First-principles data

monoclinic Ga2S3 (Cc) (+2.4% biaxial strain in the (001) plane) was studied in GGA-PBEsol, where its total (electronic + ionic) dielectric constant equals 10.3. When unstrained Ga2S3 (γ, F-43m) is measured, the static permittivity is 7.5 (298 K, infrared reflectivity).
Sc2TeSe3 (#1) (-3% isotropic strain within the (010) plane) was studied in PET-OMat-S (machine-learned potential), where its V/N equals 25.5 A^3/atom.
Within MS-PBEl, Cu4BaAs2 (#65) (-1.2% isotropic strain within the (100) plane) is found to have a D(E) averaged from about 0.2 eV below to about 0.2 eV above E_F of 0.376 states/eV per atom.
Within MVS, SnFe3 (#71) is found to have a net spin moment of 1.87 μ_B/atom. In the lab, SnFe3 (P63/mmc) shows a net moment of 1.7 μB/atom (at 2 K, by SQUID magnetometry, on a single crystal).
Ir2MoTi3 (#65) (+0.5% isotropic strain within the (001) plane) was studied in r²SCAN+SOC, where its D(E) averaged from about 0.2 eV below to about 0.2 eV above E_F equals 0.354 states/eV per atom, its total energy per atom referenced to zero strain equals 0.832 meV atom⁻¹ and its average in-plane stress (tensile positive) equals 1.893 GPa.
Within GGA-PBEsol, GaAuS2 (#84) is found to have a formation energy per atom of -0.40 eV atom⁻¹.
Si3CGe2 (I-4m2) (-3.6% uniaxial strain along [110], other dimensions held) was studied in r2SCAN meta-GGA, where its calculated E_g equals 0.00 eV.
Within HSEsol, GaIn3PSb3 (#160) (under an applied pressure of 0.5 GPa) is found to have a V/N of 29.9 A^3/atom.
Ag2GeSe2Te (#36) was studied in PET-OMat-S (machine-learned potential), where its Voigt–Reuss–Hill shear modulus equals 12.59 GPa, its modulus of elasticity (Hill average) equals 34.34 GPa, its Poisson's ratio ν_H in the Hill approximation equals 0.364, its polycrystalline P-wave velocity equals 3.247 km/s, its polycrystalline shear wave velocity equals 1.502 km/s and its Debye temperature from elastic constants equals 165.0 K.
MnNbTa (#46) was studied in MS0, where its D(E) averaged from about 0.4 eV below to about 0.4 eV above E_F equals 0.979 states/eV per atom and its ΔE_mix vs. I4/mcm Nb2Mn and I4/mcm Ta2Mn equals 33.92 meV atom⁻¹.
Within MACE-MPA-0 (machine-learned potential), LaB2C2 (#127) is found to have a formation energy per atom of -0.50 eV atom⁻¹.
Within GGA-PBEsol, CaPbF6 (Fm-3m) (at 2 GPa) is found to have a total (electronic + ionic) dielectric constant of 5.7.